Calculated properties

formula & space group & system & theory & result & experiment \\
\hline
Nb3W3Co6Ni & #8 & - & PET-OMat-S (machine-learned potential) & lowest Γ-point phonon frequency excluding acoustic modes (imaginary reported as negative) 85.12 cm⁻¹ & - \\
LaScAl2O6 & #14 & - & GGA-PBEsol & lowest Γ-point phonon frequency excluding acoustic modes (imaginary reported as negative) -93.16 cm⁻¹ & - \\
MoS2 (molybdenum disulfide) & - & atomically thin sheet, +1.5% uniaxial strain along a shortest lattice vector & non-SCC DFTB+LJ (tight binding) & lowest Γ-point phonon frequency excluding acoustic modes (imaginary reported as negative) 478.6 cm⁻¹ & - \\
V6PN2 & #149 & - & PET-OMAD-S (machine-learned potential) & lowest Γ-point phonon frequency excluding acoustic modes (imaginary reported as negative) 138.9 cm⁻¹ & - \\
BN (boron nitride) & #187 & - & r²SCAN+rVV10 & lowest Γ-point phonon frequency excluding acoustic modes (imaginary reported as negative) 55.03 cm⁻¹ & - \\
Bi2PbSnO6 & R-3 & - & MACE-MPA-0 (machine-learned potential) & lowest Γ-point phonon frequency excluding acoustic modes (imaginary reported as negative) 51.73 cm⁻¹ & - \\
KLiSnN2 & #115 & +1% biaxial strain in the (100) plane & PET-OMat-S (machine-learned potential) & lowest Γ-point phonon frequency excluding acoustic modes (imaginary reported as negative) 82.97 cm⁻¹ & - \\
HfWSiPd & Pmmm & at 2.5 GPa & GGA-PBE & lowest Γ-point phonon frequency excluding acoustic modes (imaginary reported as negative) 91.91 cm⁻¹ & - \\
ordered Mg0.5Cd0.5CuO2 & #156 & - & PET-OMat-S (machine-learned potential) & lowest Γ-point phonon frequency excluding acoustic modes (imaginary reported as negative) 27.41 cm⁻¹ & - \\
PbH2 (lead dihydride) & #136 & at 16 GPa & GGA-PBE & lowest Γ-point phonon frequency excluding acoustic modes (imaginary reported as negative) -482.3 cm⁻¹ & - \\
ordered InAs0.5Sb0.5 & #156 & +2% biaxial strain in the (0001) plane & GGA-PBE & lowest Γ-point phonon frequency excluding acoustic modes (imaginary reported as negative) 32.85 cm⁻¹ & - \\
wurtzite AlAs & P63mc & - & GGA-PBE & lowest Γ-point phonon frequency excluding acoustic modes (imaginary reported as negative) 70.73 cm⁻¹ & - \\
Li2O & Fm-3m & +3.6% biaxial strain in the (001) plane, other dimensions held & SevenNet-l3i5 (machine-learned potential) & lowest Γ-point phonon frequency excluding acoustic modes (imaginary reported as negative) 308.2 cm⁻¹ & - \\
ZrSnS4 & #164 & - & PBE+D3(BJ) & lowest Γ-point phonon frequency excluding acoustic modes (imaginary reported as negative) 30.24 cm⁻¹ & - \\
Ba2Mn2Sb3Bi & #71 & - & PET-OMat-S (machine-learned potential) & lowest Γ-point phonon frequency excluding acoustic modes (imaginary reported as negative) -74.03 cm⁻¹ & - \\
ordered Si0.125Ge0.875 & #25 & +0.75% shear strain between [100] and [010] & LDA & lowest Γ-point phonon frequency excluding acoustic modes (imaginary reported as negative) 77.00 cm⁻¹ & - \\
tetradymite-type Sb2SeTe2 & #166 & +1% biaxial strain in the (0001) plane & PBE+D3(BJ) & lowest Γ-point phonon frequency excluding acoustic modes (imaginary reported as negative) 49.27 cm⁻¹ & - \\
ceria (CeO2) & Fm-3m & -0.5% biaxial strain in the (001) plane & GGA-PBEsol & lowest Γ-point phonon frequency excluding acoustic modes (imaginary reported as negative) 285.2 cm⁻¹; average ε_∞ 7.792; mean long-wavelength refractive index 2.791; n_e − n_o 0.011 & unstrained CeO2 (Fm-3m): electronic permittivity = 5.31 (single crystal, transmissivity and reflectivity); unstrained CeO2 (cubic, Fm-3m): refractive index = 2.2 (at 5000 nm) \\
zinc-blende ZnS & F-43m & -2% uniaxial strain along [111] & Stillinger-Weber (force field) & lowest Γ-point phonon frequency excluding acoustic modes (imaginary reported as negative) 471.5 cm⁻¹ & - \\
WTi3Si4 & #25 & - & PET-OMAD-S (machine-learned potential) & lowest Γ-point phonon frequency excluding acoustic modes (imaginary reported as negative) 126.2 cm⁻¹ & - \\
ordered CsCl0.5Br0.5 & #166 & - & PBEsol+D3(BJ) & lowest Γ-point phonon frequency excluding acoustic modes (imaginary reported as negative) 53.79 cm⁻¹ & - \\
ordered Si0.5Ge0.5 & #187 & -0.8% uniaxial strain along [11-20] & PET-OMat-S (machine-learned potential) & lowest Γ-point phonon frequency excluding acoustic modes (imaginary reported as negative) 51.72 cm⁻¹ & - \\
TaWMo2S8 & #187 & - & GFN1-xTB (tight binding) & lowest Γ-point phonon frequency excluding acoustic modes (imaginary reported as negative) 12.27 cm⁻¹ & - \\
HfNbC2 & P4/mmm & +4.5% biaxial strain in the (001) plane & r²SCAN & lowest Γ-point phonon frequency excluding acoustic modes (imaginary reported as negative) 150.1 cm⁻¹ & - \\